r2SCAN+rVV10 predicts that the (0001) face of trigonal SbAsSe3 (P3_1) has a surface energy γ of 0.27 J m⁻².
r2SCAN+rVV10 gives trigonal Cr2NbN2 (P-3) (spin polarization neglected) an average volume per atom of 10.8 Å³/atom.
DFT (r2SCAN) gives D019 Fe3Ge an average volume per atom of 12.3 Å³/atom. In experiments on it, the volume is 12.21 Å³/atom (diffraction).
DFT (r2SCAN) predicts that Os2Si (C2/m) has a shear modulus G of 180 GPa and an elastic modulus of 458 GPa.
r2SCAN+rVV10 gives monoclinic Pt3CTe (Pm) a magnetic moment per atom of 0.00 μB/atom.
r2SCAN+U gives trigonal SrCuCrF6 (P-31c) a computed E_g^dir of 1.04 eV.
DFT (r2SCAN) gives hexagonal Ti2Ru2Si (P6_3/mmc) an average volume per atom of 14.0 Å³/atom.
r2SCAN+U predicts that tetragonal Fe11Mo6O32 (P-42m) has a ρ of 5.01 g/cm^3 and a decomposition energy (negative if stable) of 81 meV per atom.